Calculated properties

When monoclinic Ta₄Rb₃KO₁₂ [Cm] is calculated with DFT-PBEsol, the alloy formation enthalpy from the C2/m parent compounds RbTaO₃ and KTaO₃ is -0.307 meV/atom.

When Hf3S5Se (alloy, P-3m1) is measured, the band gap is 1.73 eV (300 K, optical absorption edge). When Hf3S5Se [Cm] is calculated with HSE06@PBE, the calculated smallest valence-to-conduction band gap at the same k-point is 1.750 eV.